Simulation summary

Task: estimate the DSH result for Bi2Te2O7 in C2/m (+1% uniaxial strain along [100]).
Answer: calculated electronic band gap 4.47 eV

Task: estimate the LDA result for MgSc2Se4 in No. 121.
Answer: lowest optical-branch frequency at the BZ center (negative for an imaginary mode) 60.09 cm-1, average high-frequency dielectric constant 5.912, n_avg (long-wavelength limit, mean over directions) 2.432 and n_e − n_o -0.090

Task: estimate the HISS result for LaYAl2 in P4/mmm.
Answer: compression modulus 60 GPa

Q: What does HSE06 give for ScIn2AlO6 in C2/m?
A: The volume is 11.0 Å³ per atom.

Q: What does HSE06 give for ordered In0.25Al0.75P0.5As0.5 in No. 160?
A: The volume is 22.9 Å³ per atom.

Task: estimate the r2SCAN result for Li5HF4 in No. 166 ((0001) in-plane biaxial strain of +2%) (remark: without LO-TO splitting).
Answer: top zone-centre optical mode 1100 cm-1

Q: What does HISS give for TaRuNiCu in Pmmm (-0.8% biaxial strain in the (001) plane) (remark: without LO-TO splitting)?
A: The top zone-centre optical mode is 272 cm-1.

Task: estimate the HSE06 result for ordered Cd0.25Zn0.75S0.75Te0.25 in No. 156 (P = 2 GPa).
Answer: calculated E_g^dir 1.161 eV

Task: estimate the PET-MAD-S 1.6 (machine-learned potential) result for LaAlGe2 in No. 164.
Answer: volume 22.9 Å³ per atom

Q: What does CAM-B3LYP give for beta-GaSe in No. 194 (under uniaxial strain of +0.75% in the [1-100] direction)?
A: The calculated E_g^dir is 4.279 eV.
Experiment gives unstrained GaSe (P63/mmc) a smallest direct gap of 1.97 eV (powder, diffuse reflectance).

Task: estimate the r2SCAN+D3(BJ) result for kawazulite (Bi2Te2Se).
Answer: volume 32.9 Å³ per atom

Q: What does MACE-MPA-0 (machine-learned potential) give for MgGaAlO4 in No. 160?
A: The volume is 10.5 Å³ per atom.

Task: estimate the r2SCAN result for NbVRh2Pt2Zn2 in C222.
Answer: total magnetic moment per atom 0.12 μB/atom

Task: estimate the r2SCAN+D3(BJ) result for CaBr2 in R-3m (on the lattice of CaCl2).
Answer: calculated electronic band gap 4.36 eV

Q: What does PBEsol give for SnPbSi2O8 in No. 12?
A: The formation energy is -1.91 eV/atom.

Task: estimate the PBEsol result for FePdP in No. 129.
Answer: compression modulus 207 GPa